{"compound": "CuGa2Hf", "space_group": "Cmcm", "system": "at 4 GPa", "method": "PET-MAD-S 1.6 (machine-learned potential)", "atomic volume [Å³ per atom]": 15.2}
{"compound": "TiNb2Al", "space_group": "P42/mmc", "method": "PET-OMat-S (machine-learned potential)", "atomic volume [Å³ per atom]": 17.4}
{"compound": "CuO2Sr", "space_group": "Cmmm", "method": "HSE06", "atomic volume [Å³ per atom]": 13.3}
{"compound": "Mn2SnGe", "space_group": "I4mm", "system": "+3% biaxial strain in the (001) plane", "method": "HSE06", "atomic volume [Å³ per atom]": 15.3}
{"compound": "wurtzite OZn", "space_group": "P6_3mc", "system": "-1.2% biaxial strain in the (10-10) plane", "method": "Tersoff (force field)", "atomic volume [Å³ per atom]": 11.7, "observed": "unstrained OZn (P63mc): volume = 11.90 Å³/atom (293 K, diffraction)"}
{"compound": "F6InMnV", "space_group": "P312", "system": "-2.4% uniaxial strain along [11-20]", "method": "MACE-MPA-0 (machine-learned potential)", "atomic volume [Å³ per atom]": 18.1}
{"compound": "La3RhSe2", "space_group": "I4/mmm", "method": "PBEsol", "atomic volume [Å³ per atom]": 26.9}
{"compound": "LaRh4Si4Sm", "space_group": "Cmmm", "system": "-0.5% biaxial strain in the (010) plane", "method": "PBEsol", "atomic volume [Å³ per atom]": 16.7}
{"compound": "NbO11PbTaV2", "space_group": "R3m", "method": "r2SCAN", "atomic volume [Å³ per atom]": 15.2}
{"compound": "CoFe3Mn3Pt", "space_group": "P4mm", "system": "-0.75% biaxial strain in the (001) plane", "method": "PBEsol", "remark": "doubtful", "atomic volume [Å³ per atom]": 11.0}
{"compound": "Sn9Si7", "space_group": "P3m1", "system": "+1.5% biaxial strain in the (0001) plane", "method": "MACE-MPA-0 (machine-learned potential)", "atomic volume [Å³ per atom]": 28.9}
{"compound": "NbP2", "space_group": "C2/m", "system": "+3% biaxial strain in the (001) plane", "method": "HSE06", "atomic volume [Å³ per atom]": 16.2}